Calculations on KCa4AsO3 [P-6m2] (-3% biaxial strain in the (10-10) plane, other dimensions held) with MACE-MPA-0 (machine-learned potential) yield a strain energy per atom of 12.77 meV atom⁻¹ and an avg. in-plane stress (+ = tension) of -3.067 GPa.

With PET-OMat-S (machine-learned potential), we obtain for ordered Ta$_{0.5}$Nb$_{0.5}$ [Cmmm] (on the lattice of TaMo) a Hill-averaged shear modulus G$_H$ of 35.58 GPa, an E$_{VRH}$ of 101.7 GPa, a Poisson's ratio ν$_H$ in the Hill approximation of 0.430, a polycrystalline longitudinal sound velocity of 4.632 km/s, a shear sound speed (polycrystalline) of 1.627 km/s and an elastic-constant Debye temperature T$_D$ of 214.4 K. In the lab, unstrained Ta0.5Nb0.5 (alloy, Im-3m) shows a Debye temperature of 260 K (calorimetric, low-temperature specific heat).

Calculations on Al$_2$ZnCGe [P3m1] with GGA-PBEsol yield an average DOS within approximately ±0.2 eV of the Fermi level of 0.411 states/eV per atom.

Calculations on GeSi$_2$N$_4$ [P2$_1$/m] (+2% biaxial strain in the (001) plane) with SevenNet-0 (machine-learned potential) yield a strain energy per atom of 10.08 meV atom⁻¹ and an avg. in-plane stress (+ = tension) of 7.029 GPa.

Calculations on Sn$_2$CuIn$_2$Pd$_3$ [Pmm2] with MACE-MPA-0 (machine-learned potential) (remark: doubtful: it relaxed to a cell whose proportions differ from the given one's by over 8%; without LO-TO splitting) yield a maximum zone-center phonon frequency (no LO-TO splitting) of 168 1/cm.

Calculations on ordered In$_{0.75}$Ga$_{0.25}$Te [P3m1] (-2% biaxial strain in the (0001) plane) with r2SCAN+D3(BJ) yield a m$_h$* (harmonic average over directions) of 0.240 m0, a strain energy per atom of 6.663 meV atom⁻¹ and an avg. in-plane stress (+ = tension) of -1.553 GPa.

With r²SCAN, we obtain for rock-salt titanium mononitride [Fm$\bar{3}$m] a bulk elastic modulus of 297 GPa. In the lab, it shows a bulk modulus of 282 GPa (powder, radial X-ray diffraction in a diamond-anvil cell at 54.7 degrees).

With rev-vdW-DF2, we obtain for AlB$_2$N$_3$ [Amm2] an average volume per atom of 10.1 A^3/atom.

Calculations on Zn$_2$HgCdS$_4$ [P3m1] (at 4 GPa) with HSE06@PBE yield a calculated bandgap of 1.73 eV.

With GGA-PBEsol, we obtain for ScGaAlN3 [I4mm] (-1% biaxial strain in the (001) plane) a lowest q = 0 optical phonon frequency ν$_{opt}$ (minus sign if imaginary) of 152.2 1/cm.

With GGA-PBEsol, we obtain for SnInAg$_2$ [Cmmm] a Fermi velocity averaged over the Fermi surface of 11.27 10⁵ m/s.

Calculations on Zn$_5$S$_2$Se$_2$Te [R3m] (+2.4% biaxial strain in the (10-10) plane, other dimensions held) with PET-MAD-S 1.6 (machine-learned potential) yield a strain energy per atom of 11.35 meV atom⁻¹ and an avg. in-plane stress (+ = tension) of 3.196 GPa.